Within MS-PBEl, C49 ZrSi2 (at a pressure of 9 GPa) is found to have a N(E) within ~0.2 eV of EF of 0.190 states/eV per atom. Within vdW-DF-C09, tetragonal lanthanum titanium nitride LaTiN2 in P4/mmm, #123 is found to have a cell volume per atom of 14.2 A^3/atom. tetragonal SbGaO2S in P4mm, #99 was studied in MACE-MPA-0 (machine-learned potential), where its cell volume per atom equals 15.9 A^3/atom. GaPS2TeSe in P1 (on the lattice of AlPS2TeSe) was studied in DFT (PBEsol), where its lowest zone-centre optic mode frequency (negative when imaginary) equals 57.80 cm^-1, its mean high-frequency relative permittivity equals 8.183 and its long-wavelength refractive index n∞ averaged over polarisation directions equals 2.861. tetragonal lead zinc mercury sulfide PbZnHg2S4 in I-42m, #121 was studied in r2SCAN meta-GGA, where its conduction-band effective mass equals 0.32 m_e. Within r2SCAN meta-GGA, orthorhombic Ga3In2BAs6 in Pmm2, #25 is found to have a lowest zone-centre optic mode frequency (negative when imaginary) of 41.12 cm^-1, an average κL at 300 K of 10.31 W/(m K) and an orientation-averaged phonon thermal conductivity at 300 K for isotopically pure material of 10.40 W/(m K). trigonal SnHgSeTe in P3m1, #156 was studied in MS-PBEl, where its N(E) within ~0.4 eV of EF equals 0.226 states/eV per atom. Within r2SCAN meta-GGA, A-type Y2O3 (sheared by +5.4% between the [0001] and [11-20] axes) is found to have a strain energy per atom of 10.84 meV atom⁻¹ and a σ_shear of 4.736 GPa. monoclinic Cd2MgAsClI2 in Pm, #6 was studied in r2SCAN+D3(BJ) (remark: doubtful), where its direction-averaged hole mass mh (harmonic mean) equals 0.385 m_e. cubic gold antimonide AuSb in Fm-3m, #225 was studied in DFT (PBEsol), where its calculated energy band gap equals 0.00 eV. Within HSE06 hybrid DFT, K6Au2IBr3 in C2 (remark: doubtful) is found to have a direction-averaged hole mass mh (harmonic mean) of 2.679 m_e. Within SevenNet-0 (machine-learned potential), monoclinic ordered Mg0.5Hg0.5O in C2/c, #15 is found to have a Voigt–Reuss–Hill shear modulus of 32.95 GPa, an E_Hill of 87.24 GPa, a Poisson's ratio from the Hill-averaged bulk and shear moduli of 0.324, a longitudinal sound velocity vl (polycrystalline) of 4.006 km s⁻¹, a transverse acoustic velocity vT in polycrystalline form of 2.046 km s⁻¹ and a Debye temperature derived from elastic moduli of 286.3 K. Within DFT (PBEsol), SrMnF6 in R-3m is found to have an incompressibility of 62 GPa. Within HSE06 hybrid DFT, monoclinic ordered Ba0.75Sr0.25C2 in C2, #5 (remark: without LO-TO splitting) is found to have a highest Γ-point phonon frequency of 1936 cm^-1. Within DFT (PBEsol), Mg2NF in I41/amd (+2% biaxial strain in the (110) plane, other dimensions held) is found to have a calculated energy band gap of 2.02 eV. beta-BeO (under uniaxial strain of +4.5% in the [100] direction) was studied in MACE-MPA-0+D3(BJ) (machine-learned potential), where its cell volume per atom equals 7.2 A^3/atom. Experimentally, unstrained BeO (P42/mnm) has a volume of 6.97 Å³/atom (diffraction). Within r2SCAN meta-GGA, brownmillerite In2Ba2O5 (under biaxial strain of -1% in the (001) plane) is found to have a lowest zone-centre optic mode frequency (negative when imaginary) of 78.21 cm^-1, a mean high-frequency relative permittivity of 4.157 and a long-wavelength refractive index n∞ averaged over polarisation directions of 2.039. Within HSEsol+SOC, trigonal lithium thallium ruthenium hydride LiTlRuH6 in P312, #149 is found to have a calculated energy band gap of 1.59 eV. Within PET-MAD-S 1.6 (machine-learned potential), tetragonal intermetallic Ta2AgCu in P4mm, #99 is found to have a cell volume per atom of 16.4 A^3/atom. tetragonal strontium bismuth oxide Sr4Bi2O in I4/mmm, #139 was studied in HSE12+SOC, where its calculated energy band gap equals 1.11 eV. Within HISS, tetragonal magnesium tin mercury sulfide MgSnHg2S4 in I-42m, #121 (remark: without LO-TO splitting) is found to have a highest Γ-point phonon frequency of 329 cm^-1. orthorhombic titanium chromium tin oxide TiCrSn2O8 in Immm, #71 was studied in HSE06 hybrid DFT (remark: doubtful: the cell and its end members may not have kept one structure), where its mixing energy relative to CrSnO4 and TiSnO4 in the Cmmm structure equals 7.993 meV atom⁻¹. Within r2SCAN meta-GGA, cubic intermetallic SrMgAgBi in F-43m, #216 is found to have a formation energy from the elements of -0.35 eV per atom. Within HSE06 hybrid DFT, orthorhombic indium aluminum phosphide InAl2P3 in Pmn2_1, #31 is found to have a calculated energy band gap of 1.90 eV.